Formula & Symmetry & System & Theory & Remark & Result & expt. \\
\hline
YMnGeO5 & P-1 & Al substituting for Ge, 1 in 4 & SOGGA11 & doubtful: it includes the strain energy of another functional's geometry & substitution energy E$_{sub}$ -2.86 eV & - \\
YNi2Ge & P63/mmc & (10-10) surface, 3.5 Å film & LDA & - & density of states N(E) averaged over approximately E$_{F}$ ± 0.2 eV 0.975 states/eV per atom & - \\
In4GaAsSb4 & Imm2 & (010) surface, 9.0 Å film & PET-MAD-S 1.6 (machine-learned potential) & - & γ$_{surf}$ 0.48 J/m² & - \\
ZrO2 & C2/m & neutral Zr vacancy (site 1 of 2), 36-atom cell & HSE06 & - & computed largest energy gap near the Fermi level 2.503 eV; computed E$_{gap}$ (HOMO-LUMO) 1.402 eV; net magnetic moment of the simulation cell (spin only) 4 Bohr magnetons; largest local magnetic moment (spin contribution) 0.907 Bohr magnetons & undoped ZrO2 (phase not stated): band gap = 5.8 eV \\
CoPdP(100) surface & No. 129 & 8.9 Å thick layer & LDA & - & density of states N(E) averaged over approximately E$_{F}$ ± 0.2 eV 0.548 states/eV per atom & - \\
SrCaNb$_{2}$O$_{6}$ & No. 121 & Mg dopant on a Ca site (Mg$_{Ca}$), 1 in every 4 substituted & HSE06 & - & substitution energy E$_{sub}$ 2.39 eV & - \\
MgAu$_{2}$F$_{8}$ & No. 14 & Ag dopant on a Mg site (Ag$_{Mg}$), 1 in every 4 substituted & PBEsol & - & net magnetic moment of the simulation cell (spin only) 1 Bohr magnetons; largest local magnetic moment (spin contribution) 0.468 Bohr magnetons & - \\
BaZn$_{2}$Bi$_{2}$(100) surface & No. 139 & 10.0 Å thick layer & r2SCAN+D3(BJ)-ATM & - & γ$_{surf}$ 0.48 J/m² & - \\
Y$_{5}$Co$_{2}$Si & No. 69 & Ca dopant on an Y site (Ca$_{Y}$) (5-fold site), 1 in every 20 substituted & HSE06 & doubtful: it relaxed to a cell whose proportions differ from the given one's by over 8% & density of states N(E) averaged over approximately E$_{F}$ ± 0.4 eV 0.643 states/eV per atom & - \\
K$_{2}$Na$_{3}$AuO$_{4}$ & No. 12 & - & r2SCAN+D3(BJ)-ATM & - & computed largest energy gap near the Fermi level 2.265 eV; computed E$_{gap}$ (HOMO-LUMO) 2.265 eV & - \\
Mg$_{4}$La$_{4}$N$_{4}$S$_{3}$O & No. 8 & - & vdW-DF2 & doubtful: it includes the strain energy of another functional's geometry & mixing energy relative to MgLaNO and MgLaNS in the Pmc21 structure 69.04 meV/atom & - \\
Mg$_{3}$PdCu(100) surface & No. 63 & 6.7 Å thick layer & PBEsol & - & work function φ 3.97 eV & - \\
Ru2CoCuAl2 & P4/mmm & (101) surface, 8.3 Å film & PBEsol & - & density of states N(E) averaged over approximately E$_{F}$ ± 0.2 eV 1.075 states/eV per atom & - \\
SrPt$_{5}$Sb & No. 2 & neutral missing Sr atom (v$_{Sr}$) (18-fold site), 42-atom cell, chemical potentials of the pure elements & r2SCAN & - & defect formation energy 4.35 eV & - \\
Nb$_{5}$Te$_{4}$ & No. 87 & Mn dopant on a Nb site (Mn$_{Nb}$) (7-fold site), 1 in every 15 substituted & HSE06 & - & substitution energy E$_{sub}$ 0.26 eV & - \\
Ti2Ir2In & P4/mbm & neutral Ir vacancy, 40-atom cell, from the pure elements & HSE06 & doubtful: it includes the strain energy of another functional's geometry & defect formation energy 2.67 eV & - \\
In3GaAs3Sb & R3m & neutral Ga vacancy, 32-atom cell, from the pure elements & r2SCAN & doubtful & defect formation energy 2.73 eV & - \\
Hf2ZrS4Se2 & - & neutral Zr vacancy in a sheet, 36-atom cell & PBEsol & - & work function φ 6.19 eV & - \\
HfTi$_{2}$Al$_{4}$ & No. 139 & - & r2SCAN+SOC & - & volume per atom 16.9 Å³ per atom & - \\
B$_{7}$P$_{4}$AsSb$_{2}$ & No. 8 & - & HISS & - & computed largest energy gap near the Fermi level 1.630 eV; computed E$_{gap}$ (HOMO-LUMO) 1.630 eV & - \\
BiGaO$_{3}$ & No. 62 & neutral Ga-on-Bi antisite (Ga$_{Bi}$), 40-atom cell, chemical potentials of the pure elements & r2SCAN+SOC & - & defect formation energy -1.21 eV & - \\
ZrS$_{3}$ & No. 11 & - & CAM-B3LYP & - & computed largest energy gap near the Fermi level 4.931 eV; computed E$_{gap}$ (HOMO-LUMO) 4.931 eV & band gap = 1.91 eV \\
Ti$_{5}$Te & No. 65 & neutral O interstitial (O$_{i}$), 36-site supercell & r2SCAN & - & maximum host-atom displacement 0.082 Å & - \\
In8AlGaP6Sb4 & C2 & - & HSE06 & - & mixing energy relative to In$_{4}$GaP$_{3}$Sb$_{2}$ and In$_{4}$AlP$_{3}$Sb$_{2}$ in the Imm2 structure 0.232 meV/atom & - \\
CrB-type YSi & No. 63 & - & LDA & - & density of states N(E) averaged over approximately E$_{F}$ ± 0.4 eV 0.561 states/eV per atom & - \\
CaAl$_{3}$Ge & No. 1 & neutral missing Al atom (v$_{Al}$) (site 1 of 3), 25-site supercell & optB88-vdW & - & density of states N(E) averaged over approximately E$_{F}$ ± 0.4 eV 0.395 states/eV per atom & - \\
HfTaV & No. 156 & - & r2SCAN & doubtful & spectral reflectance at 589 nm 53.53 %; real refractive index (589 nm) 3.288; k at 589 nm 3.149; real refractive index (193 nm) 1.418; k at 193 nm 2.370 & - \\
NbVNi12In2 & I4/mmm & - & mBEEF & - & density of states N(E) averaged over approximately E$_{F}$ ± 0.4 eV 0.583 states/eV per atom & - \\
Rh$_{6}$Ni$_{5}$Pt$_{3}$ & No. 38 & - & PET-OMat-S (machine-learned potential) & - & ΔH$_{f}$ -0.01 eV atom⁻¹ & - \\
L12 AgCu$_{3}$(111) surface & No. 221 & 4.3 Å thick layer & HSE06 & - & density of states N(E) averaged over approximately E$_{F}$ ± 0.2 eV 0.284 states/eV per atom & - \\
La$_{2}$Ru$_{2}$Ga$_{2}$C & - & (100) surface slab, around 13 Å in thickness, indices relative to the ordered structure's axes, outermost Ga exchanged for In & PBEsol & - & average nearest-neighbor distance ⟨d$_{NN}$⟩ 2.295 Å; thickness t measured between outermost atomic centres 11.87 Å; shortest interatomic distance between a substituted site and the remainder of the film 2.678 Å & - \\
NaTmS$_{2}$O$_{8}$(010) surface & No. 11 & 6.9 Å thick layer & HISS & - & largest local magnetic moment (spin contribution) 1.968 Bohr magnetons & - \\